- Rb<sub>4</sub>PCl(100) (space group Pmn2<sub>1</sub>), 5.3 Å thick film: PBEsol mean NN distance 3.220 Å, geometric slab thickness excluding atomic radii 3.207 Å, shortest interatomic distance 3.178 Å
- PbGe (space group P3m1), (11-20) surface, 7.8 Å film: PBEsol γ<sub>surf</sub> 0.41 J m-2
- Pt<sub>4</sub>Pd (space group C2/m), Ni<sub>Pt</sub> center (next to 2 Pd and 10 Pt), +0.5% biaxial strain in the (001) plane (cubic {311}), 8.33% Ni substitution: PBEsol mean density of states in a window of roughly ±0.4 eV centred on E<sub>F</sub> 1.490 states/eV per atom, spin polarisation near the Fermi level -10.48 %, net spin magnetisation per cell 2.216 Bohr magnetons, maximum local spin moment 0.776 Bohr magnetons
- zinc-blende GaP (space group F-43m), Se substituting for P, 1 in 16: PBEsol length of lattice vector a 5.462 Å, mean distance between the dopant and its 4 nearest neighbours 2.522 Å, lattice volume change on a per-atom basis 1.125 %
- Sc<sub>3</sub>YAl<sub>2</sub>N<sub>6</sub> (space group C2), Sn<sub>Al</sub> center (6-fold site), 1 in every 6 substituted: r2SCAN energy of substitution 3.56 eV
- Nb<sub>4</sub>CrN<sub>5</sub>(110) (space group I4/mmm), 8.6 Å thick film: PBEsol (remark: not the ground state) spin polarisation near the Fermi level 4.85 %
- GeAsSe (space group Pnna), 2D slab, 3 ML: r2SCAN+D3(BJ) electron affinity 3.83 eV
- W<sub>3</sub>Ge<sub>2</sub>Si<sub>4</sub> (space group Fmm2), neutral Ge<sub>W</sub> center (next to 2 Ge and 8 Si), calculated in a cell of 27 atoms: PBE mean density of states in a window of roughly ±0.4 eV centred on E<sub>F</sub> 0.251 states/eV per atom
- Co3Ni2Si10 (space group C2/m), Fe substituting for Co (site 2 of 2), 1 in 6: r2SCAN mean density of states in a window of roughly ±0.4 eV centred on E<sub>F</sub> 0.237 states/eV per atom
- ordered Mg<sub>0.25</sub>Cd<sub>0.25</sub>Zn<sub>0.25</sub>Hg<sub>0.25</sub>Te (space group Aem2): r2SCAN electron effective mass 0.10 m_e
- ordered AlP<sub>0.5</sub>As<sub>0.5</sub>(11-20) (space group R3m), 5.9 Å thick film: LDA (remark: doubtful: it includes the strain energy of another functional's geometry) γ<sub>surf</sub> 1.03 J m-2
- TiWPd<sub>2</sub>Si<sub>4</sub> (space group P4/mmm), Cu<sub>Pd</sub> center (14-fold site), 1 in every 8 substituted: rev-vdW-DF2 mean density of states in a window of roughly ±0.4 eV centred on E<sub>F</sub> 0.459 states/eV per atom
- diamond cubic Si (space group Fd-3m), (111) surface, 12.6 Å film, hydrogen-capped: HSEsol ionization potential (IP) 5.17 eV
- ordered Ga<sub>0.375</sub>Al<sub>0.625</sub>As (space group Cm): r2SCAN mean atomic volume 22.8 Å³ per atom
- ruthenium metal(0001), 4.2 Å thick film: PBE (remark: doubtful: it includes the strain energy of another functional's geometry) γ<sub>surf</sub> 2.58 J m-2
- WSSe (space group P3m1): HSE06 theoretical maximum gap around the Fermi energy 1.161 eV, theoretical HOMO-LUMO energy gap ΔE<sub>HL</sub> 1.161 eV [experiment: WSSe (P3m1): optical gap 1.9 eV (film, 1 layer, 0 K, photoluminescence)]